{"compound": "Cu3PSe4", "space_group": "I-42m", "method": "r²SCAN+rVV10", "bulk modulus [GPa]": 76}
{"compound": "Co2Te3O8", "space_group": "C2/c", "measured": "bulk modulus = 40 GPa (powder, synchrotron X-ray diffraction in neon)", "method": "r²SCAN+U", "bulk modulus [GPa]": 53}
{"compound": "Mn2Fe5", "space_group": "P-1", "method": "r2SCAN", "bulk modulus [GPa]": 122}
{"compound": "OsCd8Hg7Te8Se8", "space_group": "P1", "method": "r²SCAN+rVV10", "bulk modulus [GPa]": 46}
{"compound": "PdY3Si2", "space_group": "Pnma", "method": "r2SCAN", "bulk modulus [GPa]": 82}
{"compound": "CuCa3Sr", "space_group": "P21/m", "method": "r2SCAN", "bulk modulus [GPa]": 16}
{"compound": "SrGeSe2", "space_group": "P21/c", "method": "r²SCAN+rVV10", "bulk modulus [GPa]": 35}
{"compound": "Al12CdMg16", "space_group": "I-43m", "method": "r2SCAN", "bulk modulus [GPa]": 54}
{"compound": "Pb2LaNa", "space_group": "P4/mmm", "method": "LDA", "bulk modulus [GPa]": 49}
{"compound": "InAu5Pr3", "space_group": "Pmn21", "method": "r2SCAN", "bulk modulus [GPa]": 83}
{"compound": "Li2BaAu", "space_group": "R3m", "method": "r²SCAN+rVV10", "bulk modulus [GPa]": 26}
{"compound": "PtBaSi3", "space_group": "I4mm", "method": "r2SCAN", "bulk modulus [GPa]": 96}
{"compound": "RhZr3", "space_group": "I-42m", "method": "r2SCAN", "bulk modulus [GPa]": 116}
{"compound": "Nb5Se2S2", "space_group": "C2/m", "method": "r2SCAN", "bulk modulus [GPa]": 130}
{"compound": "CoCeGe3", "space_group": "I4mm", "method": "r2SCAN", "bulk modulus [GPa]": 102}
{"compound": "nickel oxyhydroxide", "space_group": "Cm", "method": "r²SCAN+U", "bulk modulus [GPa]": 112}
{"compound": "In2Pt3", "space_group": "P63/mmc", "method": "r2SCAN", "bulk modulus [GPa]": 145}
{"compound": "magnesium hydride", "space_group": "Pbca", "measured": "bulk modulus = 49.8 GPa (AuSn2 type)", "method": "r2SCAN", "bulk modulus [GPa]": 54}
{"compound": "Zn2Rh3Ti", "space_group": "Cmmm", "method": "r²SCAN+rVV10", "bulk modulus [GPa]": 212}
{"compound": "Ca7Ge6", "space_group": "Pnma", "method": "r2SCAN", "bulk modulus [GPa]": 46}
{"compound": "vulcanite (copper monotelluride)", "method": "LDA", "bulk modulus [GPa]": 34}
{"compound": "AlFePa", "space_group": "C2/m", "method": "r2SCAN", "bulk modulus [GPa]": 115}
{"compound": "Cr3Zn4P8O28Se", "space_group": "P1", "method": "r²SCAN+U", "bulk modulus [GPa]": 62}
{"compound": "Y3Sb2Te", "space_group": "Immm", "method": "r²SCAN+rVV10", "bulk modulus [GPa]": 67}